Computed values

Crystal, Space group, System, Theory, Remark, Result, experiment
Ag2TiN2, P-3m1, -, DFT (r2SCAN), -, density 7.769 g/cm³; mean distance to the nearest neighbour 2.207 Å; lattice constant a 3.066 Å; lattice constant c 7.656 Å; mean distance from the Ag site to its 3 nearest neighbours 2.433 Å, -
hexagonal AgAu₂Cu₂In, "P6̄m2, No. 187", -, DFT (r2SCAN), -, density 12.74 g/cm³; mean distance to the nearest neighbour 2.646 Å; lattice constant a 4.493 Å; lattice constant c 5.544 Å; mean distance from the Au site to its 14 nearest neighbours 2.917 Å, -
trigonal Cd₂Cl₂Te, "P3̄m1, No. 164", -, r2SCAN+D3(BJ), -, density 5.386 g/cm³; mean distance to the nearest neighbour 2.762 Å; lattice constant a 4.092 Å; lattice constant c 8.999 Å; mean distance from the Cd site to its 7 nearest neighbours 3.016 Å, -
Nb5Se4, I4/m, -, DFT (r2SCAN), -, density 7.595 g/cm³; mean distance to the nearest neighbour 2.641 Å; lattice constant a 9.940 Å; lattice constant c 3.454 Å; mean distance from the Nb site to its first shell of neighbours 2.970 Å, "a = 9.852 Å (298 K, powder X-ray diffraction)"
monoclinic CoFePt₄, "P2₁/m, No. 11", -, DFT (r2SCAN), -, density 17.30 g/cm³; mean distance to the nearest neighbour 2.654 Å; lattice constant a 4.727 Å; lattice constant b 5.445 Å; lattice constant c 6.675 Å; β of the conventional cell 90.88 °, -
hexagonal C₂GaW₃, "P6₃/mmc, No. 194", -, DFT (r2SCAN), -, density 14.39 g/cm³; mean distance to the nearest neighbour 2.232 Å; lattice constant a 3.070 Å; lattice constant c 18.24 Å; mean distance from the W site to its first shell of neighbours 2.149 Å, -
CsCl-type cadmium telluride, -, -, DFT (r2SCAN), -, density 7.422 g/cm³; mean distance to the nearest neighbour 3.267 Å; lattice constant a 3.773 Å; mean distance from the Cd site to its 8 nearest neighbours 3.267 Å, "CdTe (zincblende, F-43m): density 5.87 g/cm³"
monoclinic InRh, "C2/m, No. 12", -, DFT (r2SCAN), doubtful: two programs disagree under PBEsol, density 10.62 g/cm³, -
rhombohedral Be₂Se₃Te₂Zn₃, "R3m, No. 160", -, DFT (r2SCAN), -, density 5.159 g/cm³; mean distance to the nearest neighbour 2.376 Å; lattice constant a 4.007 Å; lattice constant c 49.05 Å; mean distance from the Be site to its 4 nearest neighbours 2.376 Å, -
Hf6SiAs2, P3, -, DFT (r2SCAN), -, density 12.20 g/cm³; mean distance to the nearest neighbour 2.728 Å; lattice constant a 7.194 Å; lattice constant c 7.589 Å; mean distance from the Si site to its 9 nearest neighbours 2.766 Å, -
rhombohedral B₂InN₅Sc₂, "R3m, No. 160", external pressure of 1.5 GPa, DFT (r2SCAN), -, density 4.231 g/cm³; mean distance to the nearest neighbour 1.938 Å; mean distance from the B site to its 6 nearest neighbours 2.241 Å, -
monoclinic Ce₃LuSSeTe₂, "Pm, No. 6", -, DFT-PBEsol, -, density 7.724 g/cm³; mean distance to the nearest neighbour 2.835 Å; lattice constant a 7.183 Å; lattice constant b 4.115 Å; lattice constant c 7.388 Å; β of the conventional cell 108.8 °, -
hexagonal MnNScSn, "P6̄m2, No. 187", -, DFT (r2SCAN), -, density 5.996 g/cm³; mean distance to the nearest neighbour 2.393 Å; lattice constant a 3.266 Å; lattice constant c 13.94 Å; mean distance from the Mn site to its 3 nearest neighbours 2.226 Å, -
TaNb2Mn3, I4/mmm, I4/mmm order with 56% unlike pairs, DFT (r2SCAN), -, density 10.38 g/cm³; mean distance to the nearest neighbour 2.638 Å; lattice constant a 4.312 Å; lattice constant c 18.30 Å, -
Pt3Ni4, Immm, spins alternating (010) planes, DFT (r2SCAN), -, density 15.13 g/cm³; mean distance to the nearest neighbour 2.586 Å, -
cubic LiLuNiSn, "F4̄3m, No. 216", -, DFT (r2SCAN), -, density 9.020 g/cm³; mean distance to the nearest neighbour 2.780 Å; lattice constant a 6.420 Å; mean distance from the Sn site to its 8 nearest neighbours 2.780 Å, -
ErIrSi3, I4mm, -, DFT-PBEsol, -, density 8.787 g/cm³; mean distance to the nearest neighbour 2.473 Å; lattice constant a 4.137 Å; lattice constant c 9.797 Å; mean distance from the Er site to its 17 nearest neighbours 3.198 Å, -
rhombohedral Ni₂Si₃W, "R3m, No. 160", -, DFT (r2SCAN), -, density 7.823 g/cm³; mean distance to the nearest neighbour 2.323 Å; lattice constant a 3.744 Å; lattice constant c 20.22 Å; mean distance from the W site to its 10 nearest neighbours 2.622 Å, -
orthorhombic Al₆Ru₂Ta, "Fmmm, No. 69", -, DFT-PBEsol, -, density 6.846 g/cm³; mean distance to the nearest neighbour 2.611 Å; lattice constant a 4.541 Å; lattice constant b 8.599 Å; lattice constant c 13.54 Å; mean distance from the Ta site to its 14 nearest neighbours 2.857 Å, -
lanthanum zirconate pyrochlore, -, under biaxial strain of +2% in the (001) plane, hybrid DFT (HSE06), -, density 5.919 g/cm³; mean distance to the nearest neighbour 2.177 Å; shortest distance from O to its first shell of neighbours 2.106 Å; longest distance from O to its first shell of neighbours 2.354 Å; strain normal to the (001) plane -1.543 %, "unstrained La2Zr2O7 (pyrochlore, Fd-3m): density 6.07 g/cm³ (single crystal, X-ray density, X-ray diffraction)"
tetragonal tellurium tetrabromide, "I4₁/amd, No. 141", -, r2SCAN+D3(BJ), -, density 4.328 g/cm³; mean distance to the nearest neighbour 2.627 Å; lattice constant a 15.75 Å; lattice constant c 11.06 Å; mean distance from the Br site to its first shell of neighbours 2.784 Å, TeBr4 (C2/c): density 4.3 g/cm³
triclinic ordered AgSn₁.₅Ge₀.₅As₃, "P1, No. 1", -, DFT (r2SCAN), -, density 5.657 g/cm³; mean distance to the nearest neighbour 2.528 Å; lattice constant a 7.304 Å; lattice constant b 7.328 Å; lattice constant c 7.328 Å; mean distance from the Ge site to its 4 nearest neighbours 2.484 Å, -
tetragonal CeCu₂Pb₂, "I4/mmm, No. 139", -, DFT-PBEsol, -, density 10.25 g/cm³; mean distance to the nearest neighbour 2.772 Å; lattice constant a 4.451 Å; lattice constant c 11.15 Å; mean distance from the Pb site to its 5 nearest neighbours 2.657 Å, -
orthorhombic ordered PbSe₀.₇₅Te₀.₂₅, "Pmmm, No. 47", -, DFT-PBEsol, -, density 8.341 g/cm³; mean distance to the nearest neighbour 3.064 Å, -
ScNi4Zn, F-43m, +1.5% biaxial strain in the (001) plane, DFT (r2SCAN), -, density 7.554 g/cm³; mean distance to the nearest neighbour 2.479 Å; shortest distance from Zn to its first shell of neighbours 2.739 Å; longest distance from Zn to its first shell of neighbours 2.910 Å; strain normal to the (001) plane -1.466 %, -
tetragonal AgGdOTe, "P4/nmm, No. 129", -, DFT-PBEsol, -, density 8.503 g/cm³; mean distance to the nearest neighbour 2.576 Å; lattice constant a 4.037 Å; lattice constant c 9.793 Å; mean distance from the Te site to its 4 nearest neighbours 2.866 Å, -
trigonal ordered CdSe₀.₅Te₀.₅, "P3m1, No. 156", -, DFT (r2SCAN), -, density 5.594 g/cm³; mean distance to the nearest neighbour 2.706 Å; lattice constant a 4.488 Å; lattice constant c 7.343 Å; shortest distance from Cd to another atom 2.659 Å, -
Li2GaMnSe4, P2/m, -, DFT (r2SCAN), -, density 4.941 g/cm³; mean distance to the nearest neighbour 2.631 Å; lattice constant a 6.445 Å; lattice constant b 3.726 Å; lattice constant c 6.713 Å; β of the conventional cell 108.6 °, -
rhombohedral S₁₂WY₆, "R3̄, No. 148", -, DFT (r2SCAN), -, density 4.131 g/cm³; mean distance to the nearest neighbour 2.552 Å; lattice constant a 11.70 Å; lattice constant c 11.21 Å; mean distance from the S site to its first shell of neighbours 2.654 Å, -
orthorhombic ordered Cu₂HgSn₀.₅Ge₀.₅Se₄, "Amm2, No. 38", -, DFT-PBEsol, -, density 6.518 g/cm³; mean distance to the nearest neighbour 2.438 Å; lattice constant a 8.199 Å; lattice constant b 8.192 Å; lattice constant c 11.22 Å; mean distance from the Se site to its 4 nearest neighbours 2.489 Å, -
tetragonal ordered Cd₀.₅Zn₀.₅Te, "P4/mmm, No. 123", -, DFT-PBEsol, -, density 7.176 g/cm³; mean distance to the nearest neighbour 2.925 Å; lattice constant a 4.138 Å; lattice constant c 5.851 Å; mean distance from the Te site to its 6 nearest neighbours 2.926 Å, -
orthorhombic Be₂Hg₃Se₄Te, "Imm2, No. 44", -, hybrid DFT (HSE06), -, density 7.161 g/cm³; mean distance to the nearest neighbour 2.409 Å; lattice constant a 4.084 Å; lattice constant b 21.12 Å; lattice constant c 5.716 Å; mean distance from the Hg site to its 4 nearest neighbours 2.700 Å, -